Calculations on RbHS (space group P21/m) (+1.5% biaxial strain in the (010) plane) with SOGGA11 yield a theoretical min. direct gap of 4.547 eV.
Calculations on Y2O2S (space group P-3m1) (on the lattice of Bi2O2S) with vdW-DF-cx yield a theoretical min. direct gap of 2.950 eV.
With HSE06+D3(BJ), we obtain for 2H-tungsten diselenide (space group P63/mmc, hexagonal) (uniaxially strained by -3% along [11-20]) a theoretical min. direct gap of 2.120 eV. When WSe2 (P63/mmc) is measured, the smallest direct gap is 1.69 eV (as the energy of the A exciton, extrapolated to 0 K, by reflectance contrast spectroscopy, on a flake 20 nm thick).
With TM, we obtain for cubic Cs2NaRhCl6 (space group Fm-3m, cubic) a theoretical min. direct gap of 1.532 eV.